DFT results

compound	symmetry	case	observed	functional	remark	result
Y3P2Bi	P-3m1	-	-	WC	-	theoretical band gap 0.00 eV
RhPdO2	R-3m	uniaxial strain ∥ [0001]: -0.8%	-	PBEsol	-	density of states within about 0.2 eV of the Fermi level 0.164 states/eV per atom; mean Fermi velocity 5.351 10⁵ m/s; energy relative to the unstrained cell 0.702 meV/atom; uniaxial stress, positive in tension -2.317 GPa
Pt5Au	Cmmm	-	-	TM	-	volume 15.4 Å³/atom
NpS	Pm-3m	-	NpS (NaCl type, Fm-3m): ordered moment = 0.9 μB (for Np)	r2SCAN	-	density of states within about 0.2 eV of the Fermi level 1.633 states/eV per atom; mean Fermi velocity 1.253 10⁵ m/s; spin polarisation near the Fermi level 94.00 %; largest spin moment on one atom 4.501 μB
FeRu3	I4/mmm	-	-	BEEF-vdW	-	theoretical band gap 0.00 eV
Fe2RuNi2Cu	C2	spins up-up-down	-	vdW-DF2	-	net magnetic moment 0.32 μB/atom
Mn3WO6	R-3	under uniaxial strain of -1.5% in the [11-20] direction, other dimensions fixed	unstrained Mn3WO6 (Ni3TeO6-type, R3): ordered moment = 4.2 μB (for Mn, 5 K, neutron powder diffraction)	HSE06	not the ground state	largest spin moment on one atom 4.556 μB
MnZnF4	P1	-	-	PBEsol	not the ground state	volume 12.1 Å³/atom
Cr3MnSe8	R-3m	under biaxial strain of -4.5% in the (0001) plane	-	LDA	-	net magnetic moment 0.72 μB/atom
LaRhPdSbAs	P4/nmm	-4.5% biaxial strain in the (001) plane	-	r2SCAN	-	theoretical band gap 0.00 eV
La3B2C2As2	C2/m	-	-	HSE06	-	theoretical band gap 0.00 eV
Pt3Ni4Cu	I4/mmm	-	-	r2SCAN	doubtful; without LO-TO splitting	highest zone-center phonon frequency 245 cm-1
In2Ga2SSe3	Pm	-	-	HSE06+D3	-	theoretical band gap 1.60 eV
Mg2Hg2ZnS5	R3m	-	-	PBEsol	-	hole mass (harmonic mean over directions) 0.272 m_e
Ca2ZrO4	I4/mmm	-	-	HSE06	-	theoretical smallest direct gap 5.040 eV
Na2CdPbO4	P2/m	-	-	MACE-MPA-0 (machine-learned potential)	-	shear modulus (Hill average) 37.28 GPa; Young's modulus (Hill average) 95.54 GPa; Poisson's ratio (Hill average) 0.281; longitudinal speed of sound in a polycrystal 4.348 km/s; transverse speed of sound in a polycrystal 2.398 km/s; elastic Debye temperature 332.1 K